Computed values

Calculations on a (001) slab of ferruccite (sodium borofluoride) (t_film = 6.9 Å) with PBE+D3(BJ) yield a calculated band gap of 7.83 eV.
Calculations on HfSn3O8 (space group C2/m) with GW (G₀W₀@PBE) yield a calculated band gap of 3.51 eV.
Calculations on HfZrO4 (hafnium zirconate) (space group Cmmm) with HSE06@PBE yield a calculated band gap of 5.61 eV.
With PBE0@PBE, we obtain for zinc-blende germanium carbide (space group F-43m) a calculated band gap of 3.01 eV.
Calculations on β-gallium monosulfide (space group P63/mmc) with HSE06@PBE yield a calculated band gap of 2.23 eV. Measurements on it find a band gap of 2.52 eV (layered hexagonal, photoconductivity spectroscopy).
Calculations on the m-lanthanum orthoniobate(010) surface (t_film = 17.1 Å) with DFT (PBEsol) yield a calculated band gap of 3.53 eV. Experimentally, LaNbO4 (C2/c) has an optical gap of 4.35 eV (from a fit that allows for excitons, at an unstated temperature, by diffuse reflectance, on a powder).
With HSE06 hybrid DFT, we obtain for Nowotny–Juza lithium zinc arsenide a calculated band gap of 1.45 eV. Experiment gives it a band gap of 1.51 eV.
With DFT (PBE), we obtain for InGa3PSb3 (space group R3m) a calculated band gap of 0.00 eV.